crystal & space group & system & method & remark & result & measured \\
\hline
hcp Hf(10$\bar{1}$0) surface & - & 13.7 Å slab & GGA-PBEsol & - & WF 3.99 eV & Hf (P63/mmc): work function = 3.65 eV \\
rutile TiO$_2$(110) surface & P4$_2$/mnm & 6.4 Å slab & DFT-LDA & - & electron affinity (EA) 5.41 eV & TiO2 (rutile, P42/mnm): electron affinity = 3.9 eV (approximate) \\
silver bismuth oxide (AgBiO$_2$) & C2/m & (010) surface plane, 3.5 Å slab & GGA-PBEsol & - & ionization potential (IP) 4.98 eV & - \\
SnSi$_4$C$_3$Ge$_2$ & Cm & boron-on-silicon substitution (B$_{Si}$) (site 4 of 4), 1 out of 12 & PBE+D3(BJ) & doubtful: it includes the strain energy of another functional's geometry & substitution energy E$_{sub}$ -0.98 eV & - \\
H2CdO2 & - & P substituting for O in a sheet, 25% P & GGA-PBE & doubtful & cell spin magnetic moment 0.143 Bohr magnetons; largest atomic spin magnetic moment 0.013 Bohr magnetons & - \\
niobium oxide (Nb$_2$O$_5$) & Pbam & fluorine-on-oxygen substitution (F$_{O}$) (site 2 of 3), 1 out of 20 & GGA-PBE & - & cell parameter a 5.680 Å; b 12.27 Å; unit-cell parameter c 3.570 Å; average distance from the dopant site to its nearest neighbor 1.923 Å; atomic volume change ΔΩ/Ω$_0$ -0.524 % & - \\
hafnium titanium oxide (HfTiO$_4$) & P2$_1$/m & phosphorus-on-oxygen substitution (P$_{O}$) (next to 1 Ti), 1 out of 32 & GGA-PBEsol & - & cell spin magnetic moment 1 Bohr magnetons; largest atomic spin magnetic moment 0.126 Bohr magnetons & - \\
ruthenium oxide (RuO$_2$) & P4$_2$/mnm & (001) surface plane, 6.2 Å slab & GGA-PBEsol & - & WF 4.47 eV & RuO2 (tetragonal, P42/mnm): work function = 5.2 eV \\
intermetallic TaMo & - & (010) surface slab, ~14 Å thick ({110} of the parent cubic lattice) & GGA-PBEsol & - & cell parameter a 3.197 Å; b 4.436 Å; avg. NN distance r$_{NN}$ 2.718 Å; vertical distance between the top and bottom atoms 11.53 Å & - \\
Ru$_2$PAs(100) surface & Pmn2$_1$ & 9.6 Å slab & GGA-PBEsol & - & E$_{surf}$ 1.61 J/m2 & - \\
Cs2ClBr & R-3m & (10-10) surface, 7.4 Å film & HSE06@PBE & - & electron affinity (EA) 1.22 eV & - \\
MnP-type PtGe(010) surface & Pnma & 7.4 Å slab & revPBE & doubtful: it includes the strain energy of another functional's geometry & E$_{surf}$ 1.04 J/m2 & - \\
rock-salt HfC & - & - & r2SCAN meta-GGA & - & DOS within ~0.4 eV of E$_F$ 0.123 states/eV per atom; Voigt–Reuss–Hill shear modulus 194.5 GPa; E$_{Hill}$ 461.8 GPa; elastic stiffness c11 516.2 GPa; elastic stiffness c12 110.6 GPa; elastic stiffness c44 189.2 GPa & shear modulus = 193 GPa (300 K), Young's modulus = 410 GPa (ceramic), C11 = 500 GPa, C12 = 114 GPa (B1 NaCl, 298 K), C44 = 180 GPa (B1 NaCl, 298 K) \\
WSeS & C2/m & - & PBE+D3(BJ) & - & calculated VBM–CBM gap 0.87 eV & WSeS (P3m1): optical gap = 1.9 eV (film, 1 layer, 0 K, photoluminescence) \\
hafnium zirconium oxide (HfZr$_3$O$_8$) & P1 & - & TPSS & doubtful: it includes the strain energy of another functional's geometry & formation energy per atom -3.53 eV atom⁻¹ & - \\
tantalum molybdenum selenide (TaMoSe$_4$) & P$\bar{6}$m2 & neutral antisite molybdenum on the selenium sublattice (Mo$_{Se}$) (next to 3 Ta), pure-element reservoirs, 24-atom supercell & GGA-PBE & doubtful: it includes the strain energy of another functional's geometry & energy of formation 3.74 eV & - \\